Calculations on RbGaPo2 (space group No. 140) with HSE06 yield a computed least direct gap of 1.44 eV and a computed band gap with spin-orbit coupling of 0.45 eV. Calculations on Zn2PBr (space group No. 122) with HSE06 yield a computed least direct gap of 2.79 eV, a computed band gap with spin-orbit coupling of 2.72 eV, a density of 4.18 g/cm³ and an energy above competing phases of 4 meV/atom. With HSE06, we obtain for Sr3TaF11 (space group No. 69) a computed least direct gap of 6.93 eV. With HSE06, we obtain for V2O5 (space group Pmmn) a computed least direct gap of 4.07 eV, a density of 3.12 g/cm³ and an energy above competing phases of -34 meV/atom. When it is measured, the smallest direct gap is 2.3 eV (powder, diffuse reflectance) and the density is 3.35 g/cm³ (orthorhombic). Calculations on RbMo3O9 (space group No. 5) with HSE06 yield a computed least direct gap of 2.50 eV, a computed band gap with spin-orbit coupling of 2.47 eV, a density of 3.35 g/cm³ and an energy above competing phases of 69 meV/atom. With HSE06, we obtain for molybdic anhydride (space group No. 176) a computed least direct gap of 4.45 eV. Experimentally, MoO3 (orthorhombic alpha-MoO3, Pnma) has a smallest direct gap of 3.2 eV (nanostructure, diffuse reflectance spectroscopy). With HSE06, we obtain for K5LiIn2NHS5 (space group P1) a computed least direct gap of 3.32 eV and a computed band gap with spin-orbit coupling of 3.32 eV. With HSE06, we obtain for BaThS3 (space group No. 62) a computed least direct gap of 2.90 eV and a computed band gap with spin-orbit coupling of 2.88 eV. Calculations on Li4Sr4Sb3As (space group No. 26) with HSE06 yield a computed least direct gap of 1.35 eV and a computed band gap with spin-orbit coupling of 1.20 eV. Calculations on BaYCuSe3 (space group No. 62) with HSE06 yield a computed least direct gap of 1.62 eV. Calculations on Lu2SCl4 (space group No. 15) with HSE06 yield a computed least direct gap of 5.01 eV. With HSE06, we obtain for MgInAl2AsSe4 (space group No. 1) a computed least direct gap of 2.74 eV and a computed band gap with spin-orbit coupling of 2.63 eV. Calculations on KBaBi (space group No. 194) with r2SCAN+rVV10 yield a computed least direct gap of 0.37 eV. With r²SCAN, we obtain for dilead trioxide (space group No. 10) a computed least direct gap of 1.16 eV. With r²SCAN, we obtain for Be2GaGeSiN5 (space group No. 20) a computed least direct gap of 3.94 eV. Calculations on YCu2ScTeSe3 (space group No. 6) with HSE06 yield a computed least direct gap of 1.29 eV, a computed band gap with spin-orbit coupling of 0.99 eV, a density of 5.44 g/cm³ and an energy above competing phases of 47 meV/atom. Calculations on SrPtO3 (space group No. 185) with HSE06 yield a computed least direct gap of 3.76 eV. With HSE06, we obtain for HfW4Te8 (space group No. 216) a computed least direct gap of 1.47 eV and a computed band gap with spin-orbit coupling of 1.09 eV. With HSE06, we obtain for RbLiO (space group No. 142) a computed least direct gap of 3.75 eV, a computed band gap with spin-orbit coupling of 3.73 eV, a density of 3.61 g/cm³ and an energy above competing phases of -3 meV/atom. With HSE06, we obtain for Mg6VMn3Fe5H30 (space group No. 1) a computed least direct gap of 2.49 eV. With HSE06, we obtain for NaReN2 (space group No. 194) a computed least direct gap of 2.62 eV and a computed band gap with spin-orbit coupling of 0.66 eV. With HSE06, we obtain for Tl2TiO3 (space group No. 62) a computed least direct gap of 2.86 eV and a computed band gap with spin-orbit coupling of 2.72 eV. With HSE06, we obtain for La2ZnPdO6 (space group No. 14) a computed least direct gap of 3.03 eV, a computed band gap with spin-orbit coupling of 2.99 eV, a density of 7.29 g/cm³ and an energy above competing phases of -6 meV/atom. Calculations on double perovskite Ca2FeTaO6 with r2SCAN+U yield a computed least direct gap of 2.74 eV.